- SrBr2 (Pnma), neutral strontium interstitial (Sr(i)), 24-site supercell, μ_Br at the Br-rich limit: PBE+D3(BJ) (remark: doubtful: it includes the strain energy of another functional's geometry) formation enthalpy 8.65 eV
- KLaHf2O6 (Imm2), (100) face, film 5.9 angstroms in thickness: HSEsol calculated minimum direct energy gap 5.040 eV
- InGaSbAs (P3m1), neutral indium vacancy (V(In)), 36-atom cell, μ_i = μ_i(pure element): LAK (remark: doubtful: it includes the strain energy of another functional's geometry) formation enthalpy 3.52 eV
- GeBi2Sb2Te7 (P3m1): LDA incompressibility 43 GPa
- rutile SnO2 (P4_2/mnm), at a (001) biaxial strain of +3%: LDA (remark: doubtful) length of lattice vector c 3.110 Å; vs observed: unstrained SnO2 (rutile, P42/mnm): a = 4.738, c = 3.188 Å (299 K, X-ray diffraction)
- MgHg3Te4 (P-43m): PET-OMat-S (machine-learned potential) formation energy from the elements -0.33 eV per atom
- MgCd, (110) slab, ≈8 Å thick, Cd → Sc substitution at the outermost Cd sites: PBE near-Fermi-level density of states (DOS, window half-width ≈ 0.2 eV) 0.756 states/eV per atom
- Ta2NbCN2 (Amm2), (010) face, film 9.2 angstroms in thickness: PET-MAD-S 1.6 (machine-learned potential) surface formation energy 3.16 J/m^2
- Ga6P5As (Pm), lead substituting for gallium (Pb(Ga)) (site 3 of 6), 1-in-12 replacement: PW91 calculated gap between the highest occupied and lowest unoccupied levels 0.000 eV
- MnZnS2 (Cm), Al substituting for Zn, 1 in 8: PBE (remark: doubtful) total spin magnetic moment of the cell 0.129 Bohr magnetons, highest spin magnetic moment among all atomic sites 3.824 Bohr magnetons
- InGa4P3As2 (Cm), neutral gallium vacancy (V(Ga)) (site 3 of 4), 30-atom cell, μ_i = μ_i(pure element): PBEsol (remark: doubtful: it includes the strain energy of another functional's geometry) formation enthalpy 3.20 eV
- gamma-ZrH, neutral hydrogen interstitial (H(i)), 32-atom supercell: PBEsol largest displacement of a host atom 0.047 Å
- TaNbN (P4/nmm), (100) surface, 7.8 Å film: PBE+rVV10L (remark: doubtful: it includes the strain energy of another functional's geometry) surface formation energy 2.69 J/m^2
- Mo4S5Se3 (P3m1), neutral sulfur vacancy (V(S)) (site 4 of 5), 36-atom supercell: LDA calculated gap between the highest occupied and lowest unoccupied levels 0.111 eV
- In5P4Sb (I-4m2), (100) face, film 4.3 angstroms in thickness: PBEsol mean nearest-neighbour distance 2.513 Å, film thickness measured between the outermost atomic centers 4.149 Å, shortest interatomic distance 2.476 Å
- w-BN: revTPSS (remark: doubtful: it includes the strain energy of another functional's geometry) formation energy from the elements -1.18 eV per atom; vs observed: formation enthalpy -263.2 kJ/mol (powder, 298.15 K, fluorine bomb calorimetry)
- HfZr2TiSi3Ge (Pm): r2SCAN D_calc 6.873 g/cm³, mean nearest-neighbour distance 2.586 Å, a 5.246 Å, unit cell dimension b 3.775 Å, length of lattice vector c 6.903 Å, lattice angle β of the conventional cell 90.45 degrees
- HfTaS2Se2 (Pm): PBE+D3(BJ) a 5.931 Å, unit cell dimension b 3.501 Å, length of lattice vector c 6.089 Å
- cubic Ag2O (Pn-3m), (111) face, film 8.3 angstroms in thickness: PBE surface formation energy 0.48 J/m^2
- ScHf3N (Cmcm): PBEsol formation energy from the elements -0.80 eV per atom
- GaAl3Sb3As (Pm): PBEsol CBM effective mass 0.16 m_0
- B2 ScRu (Pm-3m), (110) face, film 11.2 angstroms in thickness: PBE near-Fermi-level density of states (DOS, window half-width ≈ 0.2 eV) 0.791 states/eV per atom
- GaAs: PBE formation energy from the elements -0.35 eV per atom; vs observed: formation enthalpy -71 kJ/mol (298 K)
- CdZn4Se5 (I-4m2), (100) face, film 8.2 angstroms in thickness: PBE electron affinity χ 4.05 eV